{"compound": "gaseous Si(tBu)Cl2", "system": "name: (tert-butyl)dichlorosilicon", "method": "binary-encounter-Bethe (BEB) theory on Hartree-Fock orbitals with an ωB97M-V threshold", "remark": "not checked against measurements", "maximum total electron-impact ionization cross section [Å²]": 19.3, "electron energy E_max at peak ionization cross section [eV]": 72}
{"compound": "NbF₅ (niobium pentafluoride)", "space_group": "C2/m, No. 12", "expt.": "volume = 14.72 Å³/atom (diffraction)", "method": "rev-vdW-DF2", "remark": "has imaginary modes", "average volume per atom [Å³/atom]": 14.7}
{"compound": "La-substituted polar orthorhombic Hf₀.₅Zr₀.₅O₂ with La on 6.25% of cation sites and 1.56% of the O sites vacant to compensate it", "system": "biaxially strained (+3%) (111) film, one Hf₁₅Zr₁₅La₂O₆₃ special quasi-random supercell, monodomain state, direction 1 the long axis and direction 3 the polar axis, with P measured from fluorite", "method": "DFT (r2SCAN)", "remark": "not checked against measurements; the polar phase is strongly distorted", "elastic stiffness C11 [GPa]": 233, "elastic stiffness C22 [GPa]": 328, "elastic stiffness C33 [GPa]": 333, "elastic stiffness C23 [GPa]": 105, "elastic stiffness C13 [GPa]": 65, "elastic stiffness C12 [GPa]": 84}
{"compound": "wurtzite Al0.75Sc0.25N with Y on 16.7% of the cation sites", "system": "(0001) film at +1% biaxial strain, one quasi-random Al28Sc12Y8N48 cell, lowest unconstrained path found for polarization reversal in 48 formula units", "method": "DFT (r2SCAN)", "remark": "not checked against measurements", "ferroelectric switching barrier [meV per formula unit]": 41.8}
{"compound": "Si(111), with one OH on each top Si atom", "system": "etch step (*Si)3Si(OH) + HCl(g) → (*Si)3SiCl + H2O(g) (HCl replacing OH), 1.15 nm² cell", "method": "HSE06-D3(BJ)//r2SCAN+rVV10", "remark": "its k-points omit Γ, so the gap may be too wide; the saddle covers only a later part of the step", "theoretical HOMO–LUMO gap of the thin slab at the transition state, including surface states [eV]": 1.75}
{"compound": "h-boron nitride", "system": "point defect C_N, at the measured lattice, charge 0, spin 1/2, about D3h symmetry, nucleus: N with 3 B at 1.45 Å, 3.61 Å from the atom with the most spin, mean of 6 alike", "method": "hybrid DFT (HSE06)", "smallest-magnitude principal value of the ¹⁴N hyperfine tensor [MHz]": 0.10, "¹⁴N principal hyperfine coupling constant (middle by magnitude) [MHz]": 0.11, "largest-magnitude principal component of the nitrogen-14 hyperfine interaction [MHz]": 1.17, "core-polarization contribution to the ¹⁴N isotropic hyperfine coupling constant [MHz]": -0.25}
{"compound": "amorphous indium gallium zinc oxide with an atomic ratio of In:Ga:Zn = 1:2:1", "system": "Ga atom (bonded to 4 O; 3.61 Å from the defect) at an O vacancy (charge +2; the missing O was bonded to 2 In and 1 Ga; nearest metals Ga at 2.0 Å, In at 2.0 Å, In at 2.9 Å, In at 3.4 Å and Ga at 3.5 Å)", "method": "LAK on r2SCAN geometries", "remark": "such values missed their lab check; a learned potential made the glass; includes a lasting rearrangement of the glass", "⁷¹Ga QCC (C_Q) [MHz]": 16.7}
{"compound": "α-quartz SiO2", "space_group": "P3221", "system": "C on O's site next to P on Si's site, charge 0, spin 1/2, about C1 symmetry, nucleus: O with 2 Si at 1.60 to 1.63 Å, 2.85 Å from the atom with the most spin", "method": "r2SCAN on HSE06 geometries", "¹⁷O quadrupolar coupling constant C_Q [MHz]": -4.98, "Voronoi spin population of the atom [electrons]": 0.010}
{"compound": "Al in place of N in the a-HfO₂ stack between TiN(001) electrodes", "system": "interface 1, 2.6 Å from the electrode's outermost plane, site with 5 Ti neighbours, 8.6×10¹³ per cm²", "method": "hybrid DFT (HSE06)", "remark": "one site in one model; the defect moves or rebonds away from this site; includes a wider rearrangement of the stack; a hybrid's energy for a metal is a doubtful reference; not checked against measurements", "formation energy at the electrode's Fermi level (against fcc Al and N2 molecules) [eV]": 3.14}
{"compound": "p(2×1)-O/Mo(110) (0.5 ML, threefold hollow)", "system": "Ru atom (in O4Ru; bonded to 4 O, and to 2 Mo of the surface) of reacted RuO4 (split into O3Ru (on Mo) and O (on Mo)), adsorbed at an areal density of 0.89/nm²", "method": "r2SCAN ΔSCF on r2SCAN+rVV10 geometries", "remark": "not checked against measurements; other products may be lower; less sure for a transition metal in a compound", "ΔBE(Ru 3d5/2) vs. Ru bonded to 4 O in gas-phase RuO₄, after adding the work function Φ of the adsorbate-free surface [eV]": -9.56, "initial-state component of the Ru 3d5/2 XPS chemical shift with respect to Ru coordinated by 4 O in gaseous RuO₄, after addition of the adsorbate-free substrate's work function [eV]": -5.35, "relaxation contribution to the Ru 3d5/2 chemical shift relative to Ru bonded to 4 O in the free RuO₄ molecule, after addition of the adsorbate-free substrate's work function [eV]": -4.21}
{"compound": "gas-phase dissociative ionization e⁻ + TiF2(NMe2)2 → TiF2(NMe2)⁺ + NMe2 + 2 e⁻", "method": "ωB97M-V//ωB97X-D3(BJ)", "remark": "not checked against measurements", "minimum energy thermochemically required for the reaction at 0 K [eV]": 10.60}
{"compound": "α-Al₂O₃(0001) hydroxylated to 15.3 bridge-bonded OH per nm²", "system": "ordered monolayer of the silanetriol C12H12O3Si (O-H* + R-Si(OH)3 → O-Si(OH)2R* + H2O, R = biphenyl-4-yl), surface density 3.41 molecules per nm², 2 in each cell", "method": "r2SCAN+rVV10 on rev-vdW-DF2 geometries", "remark": "this kind of calculation missed its lab check; such changes were mostly too negative; the silanes aren't cross-linked", "work function shift relative to the uncoated surface, from the vacuum potential step in the absence of band bending [eV]": 0.58}